DFT results

formula	space group	system	theory	remark	result	experiment
La2NTe	Cccm	-	optPBE-vdW	-	density of electronic states g(E) within roughly 0.4 eV on either side of the Fermi level 0.539 states/eV per atom	-
orthorhombic La<sub>2</sub>Pd<sub>3</sub>InGa<sub>4</sub>	C222, #21	silicon at the gallium position (Si<sub>Ga</sub>) (site 1 of 3), 1 in 12	HSE06	doubtful: it includes the strain energy of another functional's geometry	ΔE<sub>sub</sub> -0.14 eV	-
NiSbS	P213	As substituting for Sb, 1 in 8	GGA-PBEsol	-	density of electronic states g(E) within roughly 0.4 eV on either side of the Fermi level 0.459 states/eV per atom	-
cubic Sr<sub>4</sub>PoS<sub>3</sub>	Pm-3m, #221	-	HSE06	-	E<sub>form</sub> -2.05 eV atom⁻¹	-
rock-salt chromium nitride(001) surface	Fm-3m, #225	6.1 Å film	PBEsol+SOC	not the ground state	work function 4.10 eV	-
chalcopyrite copper aluminum ditelluride	-	rhenium at the aluminum position (Re<sub>Al</sub>), 1 in 8	HSE06	doubtful: it includes the strain energy of another functional's geometry	ΔE<sub>sub</sub> 3.99 eV	-
tetragonal NaAg<sub>4</sub>Cl<sub>5</sub>(100) surface	I4/mmm, #139	3.9 Å film	mTASK	-	ionisation energy 5.99 eV	-
tetragonal In<sub>2</sub>GaAl<sub>2</sub>Sb<sub>5</sub>	I-4m2, #119	-	GGA-PBEsol	-	c<sub>33</sub> 71.62 GPa; c<sub>44</sub> 32.09 GPa; Poisson's ratio (Hill) 0.278; calculated Vickers hardness (empirical relation) 3.842 GPa; polycrystalline longitudinal elastic wave velocity v<sub>l</sub> 4.019 km/s; transverse sound velocity v<sub>t</sub> of the polycrystalline aggregate 2.229 km/s	-
monoclinic In<sub>4</sub>AlAs<sub>3</sub>Sb<sub>2</sub>(010) surface	Cm, #8	8.7 Å film	r²SCAN	-	mean nearest-neighbor separation 2.602 angstrom; film thickness t from the outermost nuclear positions 7.618 angstrom; minimum distance between any two atoms 2.425 angstrom	-
triclinic K<sub>2</sub>Cu<sub>3</sub>Ge<sub>5</sub>O<sub>14</sub>	P-1, #2	neutral vacancy on the oxygen sublattice (V<sub>O</sub>) (site 6 of 7), 48-atom cell, from the pure elements	SevenNet-l3i5 (machine-learned potential)	-	formation energy 2.55 eV	-
rhombohedral Sr<sub>2</sub>NiGe(11-20) surface	R3m, #160	6.3 Å film	HSE06	-	work function 2.74 eV	-
Co<sub>2</sub>NiSi<sub>3</sub>	-	(11-20)-oriented slab, about 8 Å thick ({110} on the underlying cubic axes), with Ir for the outermost Co	LDA	-	density of electronic states g(E) within roughly 0.2 eV on either side of the Fermi level 0.510 states/eV per atom	-
rhombohedral CoPdSi<sub>4</sub>(11-20) surface	R-3m, #166	7.7 Å film	r²SCAN	-	work function 4.97 eV	-
rhombohedral Li<sub>2</sub>HfTeO<sub>6</sub>	R3, #146	phosphorus at the oxygen position (P<sub>O</sub>) (4-fold site), 1 in 24	r²SCAN	-	calculated largest energy gap near the Fermi level 1.531 eV; calculated HOMO-LUMO gap 1.531 eV	undoped Li2HfTeO6 (R3): band gap 3.98 eV (powder)
tetragonal Au<sub>9</sub>CuIn<sub>2</sub>	P4/mmm, #123	gallium at the gold position (Ga<sub>Au</sub>) (site 4 of 4), 1 in 18	AM05	-	density of electronic states g(E) within roughly 0.4 eV on either side of the Fermi level 0.287 states/eV per atom	-
WMn2Si	Fm-3m	-	HSE06	-	density of electronic states g(E) within roughly 0.4 eV on either side of the Fermi level 0.214 states/eV per atom	-
orthorhombic W<sub>2</sub>SSe<sub>3</sub>	Pmm2, #25	antimony at the selenium position (Sb<sub>Se</sub>) (site 1 of 3), 1 in 12	HSE06+D3(BJ)	doubtful	total spin moment per cell 0.500 μ_B; maximum site-projected spin moment 0.075 μ_B	-
orthorhombic La<sub>2</sub>Sr<sub>2</sub>Zn	Fmmm, #69	-	GGA-PBEsol	-	cell volume per atom 37.5 Å³/atom	-
tetragonal BaMgAg(100) surface	I4/mmm, #139	7.1 Å film	PBEsol+D3(BJ)	-	work function 2.78 eV	-
tetragonal LaCuIrGe<sub>2</sub>(100) surface	I-4m2, #119	6.3 Å film	LDA	-	work function 3.89 eV	-
orthorhombic SrAuIn(100) surface	Pnma, #62	3.8 Å film	HSE12s	-	calculated band gap E<sub>g</sub> 0.00 eV	-
orthorhombic Ru<sub>3</sub>Co<sub>3</sub>Rh<sub>2</sub>	Pmm2, #25	-	BEEF-vdW	-	density of electronic states g(E) within roughly 0.4 eV on either side of the Fermi level 1.278 states/eV per atom; DOS spin polarization near E<sub>F</sub> -1.69 %; maximum site-projected spin moment 1.604 μ_B	-
rhombohedral ScRh<sub>4</sub>Ga<sub>3</sub>	R-3m, #166	palladium at the rhodium position (Pd<sub>Rh</sub>) (8-fold site), 1 in 16	HSEsol	-	density of electronic states g(E) within roughly 0.4 eV on either side of the Fermi level 0.240 states/eV per atom	-
tetragonal PdNiCuGa	I-4m2, #119	zinc at the gallium position (Zn<sub>Ga</sub>), 1 in 8	HSE06	-	density of electronic states g(E) within roughly 0.4 eV on either side of the Fermi level 0.218 states/eV per atom	-